Calculated properties

| formula | space group | case | method | volume [Å³ per atom] | experimental value |
|---|---|---|---|---|---|
| cubic CdS | F-43m, #216 | - | PBEsol | 24.8 | volume = 24.81 Å³/atom (diffraction) |
| NbTaMo | I4mm | - | PBEsol | 16.7 | - |
| anatase-type SnO2 | I41/amd | - | PBEsol | 13.8 | SnO2 (P42/mnm): volume = 11.91 Å³/atom (diffraction) |
| KF | Fm-3m | - | r2SCAN | 18.7 | volume = 19.11 Å³/atom (diffraction) |
| hexagonal AlCu | P63/mmc, #194 | - | PBEsol | 13.2 | AlCu (C2/m): volume = 14.03 Å³/atom (diffraction) |
| rhombohedral MoSiC2 | R3m, #160 | - | PBEsol | 11.5 | - |
| tetragonal In2AlAs3 | I-4m2, #119 | - | LDA | 25.6 | - |
| rhombohedral K4CdSb2 | R-3m, #166 | - | LDA | 41.3 | - |
| trigonal NaLi5Sb2 | P3m1, #156 | - | PBE | 21.5 | - |
| trigonal GaAl2N3 | P3m1, #156 | -3% isotropic strain within the (0001) plane | PBEsol | 10.3 | - |
| rock-salt HfC | Fm-3m | +3% uniaxial strain along [001] | PBEsol | 12.5 | - |
| tetragonal Cu2PdH2 | I4/mmm, #139 | - | PET-MAD-S 1.6 (machine-learned potential) | 8.7 | - |
| cubic Mg2SiO4 | Fd-3m, #227 | -1.6% isotropic strain within the (001) plane | rigid-ion Morse (force field) | 9.5 | unstrained Mg2SiO4 (Fd-3m): volume = 9.36 Å³/atom (diffraction) |
| graphite (C) | P63/mmc, #194 | -1.2% isotropic strain within the (0001) plane | PBE+D2 | 8.2 | unstrained C (P63/mmc): volume = 8.82 Å³/atom (diffraction) |
| Heusler LiPd2Ge | Fm-3m | - | PBEsol | 13.4 | - |
| cubic K2SiF6 | - | - | PBE | 15.7 | volume = 14.99 Å³/atom (diffraction) |
| Pt2Si | P-62m | - | PBEsol | 14.4 | Pt2Si (I4/mmm): volume = 15.49 Å³/atom (diffraction) |
| La2O2Se | P-3m1 | +2.25% uniaxial strain along [0001] | PET-MAD-S 1.6 (machine-learned potential) | 20.8 | unstrained La2O2Se (P-3m1): volume = 20.44 Å³/atom (diffraction) |
| MgO | Fm-3m | +2% biaxial strain in the (110) plane | rigid-ion Morse (force field) | 9.8 | unstrained MgO (Fm-3m): volume = 9.34 Å³/atom (diffraction) |
| tetragonal Ga2InAs2Sb | I-4m2, #119 | - | PBEsol | 26.5 | - |
| tetragonal Zr2Ni | I4/mcm, #140 | - | MACE-MPA-0 (machine-learned potential) | 18.7 | volume = 18.32 Å³/atom (diffraction) |
| rock-salt ScS | Fm-3m | at 8 GPa | LDA | 15.6 | ScS (Fm-3m) at ambient pressure: volume = 17.23 Å³/atom (diffraction) |
| Cd2TeSe | Cm | - | PET-OMAD-S (machine-learned potential) | 31.1 | - |
| Ba2ZnWO6 | Fm-3m | - | PET-OMAD-S (machine-learned potential) | 13.3 | volume = 13.37 Å³/atom (diffraction) |